Computed values

1. CdSnO2 (P4/nmm): PBE average volume per atom 21.0 Å3/atom
2. PbBeSSe (Pmm2): r2SCAN average volume per atom 24.4 Å3/atom
3. Ce2HfO6 (Immm), +1% uniaxial strain along [100]: PET-OMat-S (machine-learned potential) average volume per atom 12.7 Å3/atom
4. Sn4PbGe3 (Pm): MACE-MPA-0 (machine-learned potential) average volume per atom 31.3 Å3/atom
5. Co (Fm-3m), started as Fmmm: PET-OMat-S (machine-learned potential) average volume per atom 10.9 Å3/atom; vs experimental value: volume = 11.13 Å³/atom (291 K, diffraction)
6. Li2TaSbO6 (R3), +1.2% biaxial strain in the (11-20) plane: SevenNet-0 (machine-learned potential) average volume per atom 11.0 Å3/atom
7. Na6O2BrI (P4/mmm), -0.5% biaxial strain in the (100) plane: MACE-MPA-0 (machine-learned potential) average volume per atom 20.9 Å3/atom
8. HfMoCN (Pm): PBEsol average volume per atom 11.7 Å3/atom
9. TaRu3 (R-3m): PBE average volume per atom 14.8 Å3/atom
10. copper aluminum ditelluride (I-42d): LDA average volume per atom 26.5 Å3/atom
11. ordered Sb2Se0.5Te2.5 (P1), +3% biaxial strain in the (100) plane: PET-OMat-S+D3(BJ) (machine-learned potential) average volume per atom 32.1 Å3/atom
12. PtPdSi2 (Pmn2_1): PET-MAD-S 1.6 (machine-learned potential) average volume per atom 14.9 Å3/atom
13. Mg2CdZn3O6 (P3m1): PBEsol average volume per atom 10.1 Å3/atom
14. beta-tridymite silica, +1.6% biaxial strain in the (10-10) plane: r2SCAN average volume per atom 17.2 Å3/atom; vs experimental value: unstrained SiO2 (P63/mmc): volume = 15.23 Å³/atom (diffraction)
15. BaSrCrBiSe6 (F-43m): PBE average volume per atom 29.1 Å3/atom
16. rutile titanium dioxide (P4_2/mnm), +1% uniaxial strain along [100]: PBEsol average volume per atom 10.4 Å3/atom; vs experimental value: unstrained TiO2 (P42/mnm): volume = 10.41 Å³/atom (diffraction)
17. CaPdF4 (I4/mcm): PBEsol average volume per atom 13.3 Å3/atom
18. zinc silicon nitride (R3m), -3% biaxial strain in the (0001) plane: CHGNet 0.3.0 (machine-learned potential) average volume per atom 10.4 Å3/atom
19. Ta3CN2 (Pmm2), -1.6% uniaxial strain along [100]: PET-OMAD-S (machine-learned potential) average volume per atom 11.4 Å3/atom
20. HfZrNb2N4 (Pmm2), +1% biaxial strain in the (001) plane: PBEsol average volume per atom 11.1 Å3/atom
21. CoCuAl (F-43m): PBEsol average volume per atom 13.6 Å3/atom
22. InTe (P-6m2), +0.75% biaxial strain in the (0001) plane: PBE+D3(BJ) average volume per atom 35.1 Å3/atom; vs experimental value: unstrained InTe (Fm-3m): volume = 29.22 Å³/atom (diffraction)
23. ordered Sn0.5Si0.125Ge0.375 (Cm), -1.5% biaxial strain in the (001) plane: optB88-vdW average volume per atom 29.6 Å3/atom
24. CrB-type VB (Cmcm): PET-OMat-S (machine-learned potential) average volume per atom 9.1 Å3/atom; vs experimental value: volume = 9.16 Å³/atom (295 K, diffraction)